First-principles data

With DFT (PBEsol), we obtain for WV3As4 (P-3m1) a theoretical density of 8.830 g/cm3, an average distance from each atom to its closest neighbor of 2.479 Å, a unit cell dimension a of 3.233 Å, a length of lattice vector c of 13.22 Å and a mean As-site bond distance (CN = 6) of 2.493 Å.
Experiment gives unstrained SnO2 (rutile, P42/mnm) a highest zone-centre phonon of 782 cm⁻¹ (single crystal, B2g). With DFT (PBEsol), we obtain for rutile SnO2 (P4_2/mnm) (-1.6% (001) biaxial strain) (remark: without LO-TO splitting) a highest Γ-point phonon frequency of 760 cm⁻¹.
As measured, BaH2 (Pnma) has a formation enthalpy of -178.7 kJ/mol (single crystal, 298 K). Calculations on BaH2 (Fm-3m) with DFT (PBEsol) yield an E_f of -0.50 eV/atom.
With DFT (PBE), we obtain for BaAlSiH (P3m1) (-2.4% biaxial strain in the (0001) plane, other dimensions held) (remark: doubtful: it includes the strain energy of another functional's geometry) a strain energy per atom of 25.12 meV/atom.
With DFT (PBE), we obtain for ScYN2 (C2/m) (remark: doubtful: it includes the strain energy of another functional's geometry) an E_f of -1.77 eV/atom.
Calculations on BiSbI6 (R3) with PET-MAD-S 1.6+D3(BJ) (machine-learned potential) yield an E_f of -0.73 eV/atom.
Calculations on Ni12Ga3Sn (P4/mmm) with DFT (PBE) yield a magnetization M of 0.16 μB per atom.
With DFT-LDA, we obtain for Hf4CdSnC2 (P-6m2) (remark: doubtful) a mean atomic volume of 16.7 Å^3/atom.
Calculations on ZrHf3Si4 (Pm) (-1.2% (001) biaxial strain) with DFT (PBE) yield a mean atomic volume of 17.1 Å^3/atom.
With DFT (r2SCAN), we obtain for hcp Hf (-1.5% (10-10) biaxial strain) an electronic DOS in a window of about ±0.2 eV centered on the Fermi energy of 0.654 states/eV per atom, an avg. Fermi velocity v_F of 4.719 10⁵ m/s, a strain energy per atom of 6.880 meV/atom and an average in-plane normal stress (+ tensile, − compressive) of -3.475 GPa.
Calculations on M'-type YTaO4 with TPSS yield a reciprocal of the direction-averaged inverse hole effective mass of 1.868 mₑ.
Calculations on In8Se5S3 (Pm) with PBE+D3(BJ) yield an effective mass of electrons of 0.10 mₑ.
With DFT (PBE), we obtain for In3Ga5N4As4 (P3m1) (uniaxially strained by -0.75% along [1-100]) a mean atomic volume of 19.1 Å^3/atom.
With DFT-LDA, we obtain for a sheet of AlBSb2 an EA of 4.10 eV.
With PET-OMat-S+D3(BJ) (machine-learned potential), we obtain for a sheet of InGaSe2 (+1% uniaxial strain along a shortest lattice vector) (remark: without LO-TO splitting) a highest Γ-point phonon frequency of 261 cm⁻¹.
Calculations on Ga5AlAs5Sb (P3m1) with vdW-DF (remark: doubtful: it includes the strain energy of another functional's geometry) yield an E_f of -0.29 eV/atom.
Calculations on InAlP2 (R3m) (+1.2% uniaxial strain along [11-20]) with DFT (r2SCAN) yield a unit cell dimension a of 4.021 Å, a length of lattice vector c of 39.44 Å, a theoretical density of 3.648 g/cm3, an average distance from each atom to its closest neighbor of 2.428 Å, a min. Al–1NN distance of 2.357 Å and a largest Al–ligand distance in the first coordination shell of 2.444 Å.
With PBE+D3(BJ), we obtain for NbSSe (P-6m2) (uniaxially strained by -1.5% along [0001]) a unit cell dimension a of 3.364 Å, a length of lattice vector c of 23.34 Å, a theoretical density of 5.923 g/cm3, an average distance from each atom to its closest neighbor of 2.516 Å, a min. Nb–1NN distance of 2.461 Å and a largest Nb–ligand distance in the first coordination shell of 2.593 Å.
Experimentally, unstrained Ta2O5 (Amm2) has a band gap of 4.0 eV (powder, diffuse reflectance). With HSE06@PBE, we obtain for Ta2O5 (Cmmm) (-2% (100) biaxial strain) a computed E_g^dir of 4.537 eV.
With optB88-vdW, we obtain for wurtzite ZnS (P63mc) a minimum optical phonon frequency ω_min at the Γ point (imaginary modes negative) of 65.99 cm⁻¹.
With MACE-MPA-0+D3(BJ) (machine-learned potential), we obtain for GeSi3O8 (C2) a mean atomic volume of 14.3 Å^3/atom.
Calculations on Na2VAlO4 (C2/m) (spin-unpolarized) with DFT-LDA yield an electronic DOS in a window of about ±0.4 eV centered on the Fermi energy of 0.568 states/eV per atom.
Calculations on Ge8S3Se2Te3 (C2/m) (at 6 GPa) with PBE0 yield a computed E_g^dir of 0.198 eV.
Calculations on InSe (Pnnm) with DFT-LDA yield a mean atomic volume of 24.7 Å^3/atom.